Simulation summary

orthorhombic Cu3TaSe2Te2 (Cmm2) by r²SCAN -> calculated maximum gap around the Fermi energy 1.368 eV, calculated electronic gap between occupied and empty levels 1.368 eV
tetragonal CuBS2 (I-42d) by revM11 -> calculated maximum gap around the Fermi energy 7.633 eV, calculated electronic gap between occupied and empty levels 7.633 eV; vs measured: band gap = 3.61 eV (powder, UV-Vis diffuse reflectance)
triclinic Ga6AlAs4Sb3 (P1) by M06-SX -> calculated maximum gap around the Fermi energy 1.176 eV, calculated electronic gap between occupied and empty levels 1.176 eV
rhombohedral Ga2Al3PAs4 (R3m), neutral antisite As on the P sublattice, 70 atoms per supercell by GW (G0W0@r2SCAN) -> calculated maximum gap around the Fermi energy 2.117 eV, calculated electronic gap between occupied and empty levels 2.117 eV
orthorhombic MgCoCrS4 (Imma) by HSE06 -> calculated maximum gap around the Fermi energy 1.798 eV, calculated electronic gap between occupied and empty levels 1.798 eV, largest local spin magnetic moment μ_spin 3.024 μB
triclinic In3Al3P5As (P1), substitutional Cd impurity at the In site (site 2 of 3), 1 out of 6 by TM -> calculated maximum gap around the Fermi energy 1.351 eV, calculated electronic gap between occupied and empty levels 0.000 eV
Li2BaMnV2O8 (P-3), neutral O vacancy (4-fold site), 42-atom cell by PBEsol (remark: doubtful) -> calculated maximum gap around the Fermi energy 0.759 eV
trigonal Ba2SnTe3 (P-3m1), neutral Ba vacancy, 24 atoms per supercell by N12-SX (remark: doubtful: the cell, or its vacuum, may be too small for this result) -> calculated maximum gap around the Fermi energy 0.760 eV, calculated electronic gap between occupied and empty levels 0.623 eV
YSc2In3N6 (Pmmm), As substituting for N (next to 4 In and 2 Sc), 1 in 24 by MGGAC -> calculated maximum gap around the Fermi energy 0.675 eV, calculated electronic gap between occupied and empty levels 0.675 eV
orthorhombic Ga4AlP2As3 (Imm2), substitutional Bi impurity at the As site (site 2 of 3), 1 out of 15 by PBEsol -> calculated maximum gap around the Fermi energy 0.927 eV, calculated electronic gap between occupied and empty levels 0.927 eV
trigonal Ba2SH2 (P-3m1), substitutional As impurity at the S site, 1 out of 6 by r2SCAN50 (remark: doubtful: the run may have ended in a false, metastable or unconverged electronic or spin state) -> calculated maximum gap around the Fermi energy 3.369 eV, calculated electronic gap between occupied and empty levels 3.369 eV
stannite-type Cu2CdSiTe4, substitutional Zn impurity at the Cd site, 1 out of 4 by evGW0@r2SCAN -> calculated maximum gap around the Fermi energy 0.821 eV, calculated electronic gap between occupied and empty levels 0.821 eV
monoclinic CdZn6Se3Te4 (Cm) by B1WC -> calculated maximum gap around the Fermi energy 0.979 eV, calculated electronic gap between occupied and empty levels 0.979 eV
orthorhombic YWN3 (Pmc21) by HSE06 -> calculated maximum gap around the Fermi energy 2.535 eV, calculated electronic gap between occupied and empty levels 2.535 eV
SnSiGe2 (Pmc21) by HSE06 -> calculated maximum gap around the Fermi energy 0.356 eV, calculated electronic gap between occupied and empty levels 0.356 eV
rhombohedral CdB2GeO6 (R-3) by evGW0@r2SCAN -> calculated maximum gap around the Fermi energy 6.314 eV, calculated electronic gap between occupied and empty levels 6.314 eV
orthorhombic B3P2As (Pmm2), substitutional Be impurity at the B site (site 2 of 4), 1 out of 12 by rSCAN -> calculated maximum gap around the Fermi energy 1.134 eV, calculated electronic gap between occupied and empty levels 0.000 eV
BaMnZnSe3 (Cmcm), Sb substituting for Se (6-fold site), 1 in 18 by HSE06 (remark: not the ground state) -> calculated maximum gap around the Fermi energy 0.643 eV, net magnetic moment of the simulation cell (spin only) 29 μB, largest local spin magnetic moment μ_spin 4.663 μB
cubic LiCu3TiTe4 (P-43m) by HSE06 -> calculated maximum gap around the Fermi energy 1.770 eV, calculated electronic gap between occupied and empty levels 1.770 eV; vs measured: band gap = 1.34 eV (powder, diffuse reflectance)
tetragonal Sr5Bi2O2 (P4/mmm) by DD-r2SCANH -> calculated maximum gap around the Fermi energy 1.599 eV, calculated electronic gap between occupied and empty levels 1.599 eV
Ag3VS3Se (R3m), Cd substituting for Ag, 1 in 12 by RS-DDH -> calculated maximum gap around the Fermi energy 1.777 eV, calculated electronic gap between occupied and empty levels 1.777 eV, net magnetic moment of the simulation cell (spin only) 1 μB, largest local spin magnetic moment μ_spin 0.996 μB
hexagonal Bi2Ge3O9 (P63/m), substitutional Ta impurity at the Ge site, 1 out of 6 by HSE06+D3(BJ) -> calculated maximum gap around the Fermi energy 4.151 eV, calculated electronic gap between occupied and empty levels 0.000 eV
vysotskite (palladium sulfide) (P42/m) by HSE06 -> calculated maximum gap around the Fermi energy 0.876 eV, calculated electronic gap between occupied and empty levels 0.876 eV; vs measured: band gap = 1.6 eV (approximate, n-type)
fergusonite gadolinium niobate, substitutional N impurity at the O site (3-fold site), 1 out of 16 by GAM -> calculated maximum gap around the Fermi energy 1.389 eV, calculated electronic gap between occupied and empty levels 0.653 eV; vs measured: undoped GdNbO4 (monoclinic fergusonite, C2/c): band gap = 4.93 eV (powder, UV-vis diffuse reflectance)